DFT (PBEsol) run on CoSnCl5F (P1) (remark: without LO-TO splitting) finished: highest zone-center phonon = 385 cm-1
r2SCAN meta-GGA run on chalcostibite CuSbS2 (Pnma), +2.4% uniaxial strain along [100] (remark: without LO-TO splitting) finished: highest zone-center phonon = 336 cm-1 [experimental value: CuSbS2 (orthorhombic chalcostibite, Pnma): highest zone-centre phonon 332 cm⁻¹ (film, Raman spectroscopy)]
HSE06 hybrid DFT run on YZrSn (P4/nmm) (remark: without LO-TO splitting) finished: highest zone-center phonon = 223 cm-1
MACE-MPA-0 (machine-learned potential) run on ZrVNb2N4 (P3m1) (remark: without LO-TO splitting) finished: highest zone-center phonon = 606 cm-1